Within AM05, ZrWN2 (zirconium tungsten nitride) (space group #166) is found to have a density of electronic states g(E) within roughly 0.2 eV on either side of the Fermi level of 0.454 states/eV per atom and a mean carrier speed at the Fermi energy of 6.339 10⁵ m/s.
MoSn2S6 (space group C2/m) (+1% uniaxial strain along [100]) was studied in rev-vdW-DF2, where its net magnetic moment μ equals 0.08 Bohr magnetons per atom.
Measurements on ZnO (P63mc) find an electron mass of 0.275 m_e (wurtzite, 6 K, cyclotron resonance). wurtzite ZnO (space group P63mc) was studied in WC, where its electron band mass equals 0.13 mₑ.
ε-InSe was studied in PBE+D3(BJ), where its VRH shear modulus G equals 14.43 GPa, its VRH-averaged elastic modulus E equals 36.69 GPa, its elastic stiffness coefficient c11 equals 61.65 GPa, its elastic stiffness coefficient c12 equals 22.35 GPa and its elastic stiffness coefficient c13 equals 13.44 GPa.
Within LDA, NiPS3 (space group C2/m) (+1% biaxial strain in the (001) plane) is found to have an average volume per atom of 17.2 A^3/atom.
the Ti-Nb-Co-Ni compound Ti2Nb2Co5Ni (space group #123) (under uniaxial strain of -1.5% in the [110] direction) was studied in PBE, where its lattice parameter along the a axis equals 3.029 Å, its cell length c equals 14.35 Å, its theoretical density equals 8.005 g/cm³, its average distance from each atom to its closest neighbor equals 2.532 Å, its shortest Nb–neighbor distance in the first coordination shell equals 2.531 Å and its maximum distance from Nb to its first-shell neighbors equals 2.703 Å.
When GaN (F-43m) is measured, the Young's modulus is 293 GPa (film, Berkovich nanoindentation), the C12 is 149 GPa (film, 515 nm, 295 K, surface Brillouin scattering) and the C44 is 157.7 GPa (film, 515 nm, 295 K, surface Brillouin scattering). When GaN (F-43m) at ambient pressure is measured, the C11 is 285 GPa (4.7 K, picosecond acoustics). When GaN (P63mc) at ambient pressure is measured, the shear modulus is 120 GPa (isotropic average). Within PBEsol, zincblende GaN (space group #216) (at p = 4 GPa) is found to have a VRH shear modulus G of 107.4 GPa, a VRH-averaged elastic modulus E of 274.5 GPa, an elastic stiffness coefficient c11 of 286.9 GPa, an elastic stiffness coefficient c12 of 164.9 GPa and an elastic stiffness coefficient c44 of 156.9 GPa.
Within SCAN, Y2Re4SiGeC2 (space group #38) is found to have a density of electronic states g(E) within roughly 0.2 eV on either side of the Fermi level of 0.445 states/eV per atom.
Within PBE+U, MgNi2O4 (magnesium nickel oxide) (space group #141) is found to have an average volume per atom of 10.3 A^3/atom.
Within rev-vdW-DF2, gamma-TiH (space group #131) is found to have a density of electronic states g(E) within roughly 0.2 eV on either side of the Fermi level of 0.598 states/eV per atom and a mean carrier speed at the Fermi energy of 2.466 10⁵ m/s.
SnSi4Ge5 (space group #160) (under uniaxial strain of +1.6% in the [0001] direction) was studied in PBEsol, where its average volume per atom equals 22.8 A^3/atom.
SnGe (tin germanide) (space group #186) ((11-20) in-plane biaxial strain of +2.4%, no out-of-plane cell relaxation) was studied in GFN1-xTB (tight binding), where its strain-induced change in total energy equals 14.49 meV/atom and its average of the two in-plane principal stresses (tension taken as positive) equals 3.242 GPa.
Within Stillinger-Weber (force field), CdZnSSe (space group #25) (under uniaxial strain of +3.6% in the [010] direction) is found to have a strain-induced change in total energy of 9.247 meV/atom and a tension-positive uniaxial stress of 3.448 GPa.
Within r2SCAN, the Ti-W-Co compound TiW3Co8 (space group #115) is found to have a density of electronic states g(E) within roughly 0.4 eV on either side of the Fermi level of 1.116 states/eV per atom, a spin polarization P close to the Fermi level of -23.68 % and a largest on-site spin moment of 1.512 Bohr magnetons.
Experimentally, Cs3As (P63cm) has a volume of 46.77 Å³/atom (293 K, diffraction). Cs3As (cesium arsenide) (space group #194) was studied in WC, where its average volume per atom equals 41.8 A^3/atom.
Measurements on ScAl3 (Pm-3m) find a shear modulus of 68.4 GPa (polycrystal, ultrasonic pulse echo), a Young's modulus of 166 GPa (L1_2, 298 K) and a Poisson's ratio of 0.201. Within PET-OMat-S (machine-learned potential), L12 ScAl3 is found to have a VRH shear modulus G of 60.44 GPa, a VRH-averaged elastic modulus E of 146.1 GPa, an elastic stiffness coefficient c11 of 167.6 GPa, an elastic stiffness coefficient c12 of 41.36 GPa, an elastic stiffness coefficient c44 of 58.72 GPa and an isotropic Poisson ratio (VRH) of 0.208.